- CSiO₄ in No. 44, under 7.5 GPa pressure: r2SCAN meta-GGA density 2.514 g/cm³, mean distance to the nearest neighbour 1.415 Å, mean distance from the C site to its 4 nearest neighbours 1.362 Å
- B2 NiAl in Pm-3m: DFT (PBEsol) density 6.069 g/cm³, mean distance to the nearest neighbour 2.478 Å, lattice constant a 2.862 Å, mean distance from the Ni site to its 8 nearest neighbours 2.478 Å [expt.: density = 5.9 g/cm³ (B2, approximate), a = 2.887 Å (B2)]
- Ni₃Si₂ in No. 187: DFT (PBEsol) density 6.592 g/cm³, mean distance to the nearest neighbour 2.278 Å, lattice constant a 3.760 Å, lattice constant c 4.779 Å, mean distance from the Ni site to its 11 nearest neighbours 2.439 Å [expt.: Ni3Si2 (orthorhombic, Cmc21): density = 6.71 g/cm³ (calculated from X-ray lattice constants)]
- DyFeCo4 in P-6m2: DFT (PBEsol) density 9.563 g/cm³, mean distance to the nearest neighbour 2.462 Å, lattice constant a 4.823 Å, lattice constant c 3.914 Å, mean distance from the Co site to its first shell of neighbours 2.405 Å
- Si₄GeC₃ in No. 215, +2% isotropic strain within the (001) plane: DFT (PBEsol) density 3.533 g/cm³, mean distance to the nearest neighbour 2.008 Å, shortest distance from Si to its first shell of neighbours 1.974 Å, longest distance from Si to its first shell of neighbours 2.226 Å, strain normal to the (001) plane -1.609 %
- B2 RuAl in Pm-3m: DFT (PBE) density 7.853 g/cm³, mean distance to the nearest neighbour 2.601 Å, lattice constant a 3.003 Å, mean distance from the Ru site to its 8 nearest neighbours 2.601 Å [expt.: density = 7.95 g/cm³ (B2), a = 2.992 Å (quoted from Fleischer et al.)]
- CdHg₃Cl₈ in No. 111: PBE+D3(BJ) density 4.954 g/cm³, mean distance to the nearest neighbour 2.525 Å, lattice constant a 5.978 Å, lattice constant c 9.359 Å, mean distance from the Cl site to its 2 nearest neighbours 2.531 Å
- Ba₆PtSnO₂ in No. 123: DFT-LDA density 6.573 g/cm³, mean distance to the nearest neighbour 2.850 Å, lattice constant a 5.292 Å, lattice constant c 10.55 Å, mean distance from the Pt site to its 12 nearest neighbours 3.683 Å
- Ag₂Ga₂Se₃Te in No. 156: PBE+D3(BJ) density 6.430 g/cm³, mean distance to the nearest neighbour 2.618 Å, lattice constant a 3.765 Å, lattice constant c 15.14 Å, mean distance from the Ag site to its 4 nearest neighbours 2.676 Å
- Pb₂SnTiO₆ in No. 123: DFT (PBE) density 8.496 g/cm³, mean distance to the nearest neighbour 2.156 Å, lattice constant a 4.054 Å, lattice constant c 8.052 Å, mean distance from the Pb site to its 12 nearest neighbours 2.860 Å
- KAuMnS₂ in No. 119: DFT (PBEsol) (remark: not the ground state) density 5.465 g/cm³, mean distance to the nearest neighbour 2.690 Å, lattice constant a 4.027 Å, lattice constant c 13.31 Å, mean distance from the Au site to its 4 nearest neighbours 2.518 Å
- HfVN₂ in No. 187: DFT (PBE) density 10.30 g/cm³, mean distance to the nearest neighbour 2.158 Å, lattice constant a 2.936 Å, lattice constant c 5.560 Å, mean distance from the V site to its 6 nearest neighbours 2.122 Å